First-principles data

When Ga2Cr3Ta3 (No. 25) is calculated with optB88-vdW, the net magnetic moment is 0.00 μB per atom.
When SnCsClI2 (No. 47) is calculated with GGA-PBE, the lowest optical phonon at the zone centre (negative if imaginary) is -79.78 cm⁻¹.
We ran GGA-PBEsol on GaAl2InN3Sb (No. 1) and found that its formation energy is -0.35 eV per atom.
We ran MACE-MPA-0 (machine-learned potential) on CuTa (No. 166) and found that its elastic constant C44 is 43.89 GPa, its Poisson's ratio (Hill average) is 0.388, its longitudinal speed of sound in a polycrystal is 3.743 km/s, its transverse speed of sound in a polycrystal is 1.601 km/s and its elastic Debye temperature is 217.2 K.
We ran r²SCAN on Sn5MgO6 (No. 8) and found that its calculated band gap is 1.07 eV.
We ran GGA-PBEsol on Na2SnO2 (P212121) and found that its elastic Debye temperature is 314.3 K.
When Sc2Se3 (No. 166) is calculated with MACE-MPA-0+D3(BJ) (machine-learned potential), the lowest optical phonon at the zone centre (negative if imaginary) is 66.06 cm⁻¹.
When CoAg (P3m1) (spins ferromagnetic) is calculated with GGA-PBEsol, the density of states within about 0.2 eV of the Fermi level is 0.589 states/eV per atom, the mean Fermi velocity is 4.689 10⁵ m/s, the spin polarisation near the Fermi level is -48.43 % and the largest spin moment on one atom is 1.689 μB.
When B2 WMo is calculated with GGA-PBE, the density is 14.54 g/cm³, the mean distance to the nearest neighbour is 2.748 Å, the lattice constant a is 3.173 Å and the mean distance from the Mo site to its 8 nearest neighbours is 2.748 Å.
When LaYCo4P4 (C2/m) is calculated with GGA-PBE, the volume is 14.7 Å³ per atom.
We ran PBE+D3(BJ) on WMoS2Te2 (P3m1) (+4.5% biaxial strain in the (0001) plane, other dimensions held) (remark: without LO-TO splitting) and found that its highest zone-center phonon frequency is 390 cm⁻¹.
We ran r2SCAN+rVV10 on MoWTa2Se8 (No. 44) and found that its formation energy is -0.79 eV per atom.
When Zn4Be4S7Se (No. 156) is calculated with PET-OMat-S (machine-learned potential), the volume is 17.7 Å³ per atom.
We ran PBE0@PBE on SnO2 (No. 5) (biaxially strained by +2% in the (001) plane, cell otherwise fixed) and found that its calculated smallest direct gap is 4.691 eV. Experimentally, unstrained SnO2 (rutile, P42/mnm) has a band gap of 3.7 eV (0 K).
When an ultrathin sheet of MoTe2 is calculated with r²SCAN, the calculated band gap is 1.17 eV.
We ran GGA-PBEsol on MgNa2GeO4 (No. 12) (ε_biax = -3% in the (001) plane) and found that its calculated band gap is 3.02 eV.
We ran GGA-PBE on hexagonal close-packed Ti and found that its elastic constant C13 is 76.91 GPa, its elastic constant C33 is 189.6 GPa, its elastic constant C44 is 42.63 GPa, its Poisson's ratio (Hill average) is 0.324, its longitudinal speed of sound in a polycrystal is 6.145 km/s and its transverse speed of sound in a polycrystal is 3.133 km/s. As measured, it has a C13 of 69.4 GPa (single crystal), a C33 of 180.7 GPa (single crystal), a C44 of 47 GPa (hexagonal, single crystal, 298 K), a Poisson's ratio of 0.33 (hcp), a longitudinal speed of sound of 5.99 km/s (298 K) and a transverse speed of sound of 3.12 km/s.
We ran GGA-PBEsol on hexagonal CrSi2 and found that its hole mass (harmonic mean over directions) is 1.052 m_e. Experimentally, it has a hole mass of 5 m_e (C40, density-of-states, approximate).
We ran GGA-PBEsol on Nb3AsP2 (No. 8) (ε_biax = +4.5% in the (001) plane) and found that its volume is 16.9 Å³ per atom.
We ran GGA-PBE on NbAs (No. 109) (under uniaxial strain of +3.6% in the [001] direction) (remark: doubtful: the k-mesh, or the interpolation on it, may be too coarse; without LO-TO splitting) and found that its highest zone-center phonon frequency is 261 cm⁻¹. As measured, NbAs (I41md) has a highest zone-centre phonon of 268 cm⁻¹ (at room temperature, by Raman spectroscopy, on a single crystal).
When SnGe3Si2N8 (No. 6) is calculated with PBE+D3(BJ), the calculated smallest direct gap is 2.226 eV.
We ran HSE06@PBE on c-BN and found that its calculated smallest direct gap is 10.57 eV. Experimentally, BN (hexagonal (h-BN), P63/mmc) has a smallest direct gap of 6.4 eV (film, 300 K, photocurrent spectroscopy).
When BiNbLi2O6 (No. 146) is calculated with GGA-PBEsol, the lattice constant a is 5.346 Å, the lattice constant c is 14.29 Å, the density is 5.800 g/cm³ and the mean distance to the nearest neighbour is 2.015 Å.
We ran GGA-PBEsol on CoMnS (No. 131) and found that its density is 6.147 g/cm³ and its mean distance to the nearest neighbour is 2.361 Å.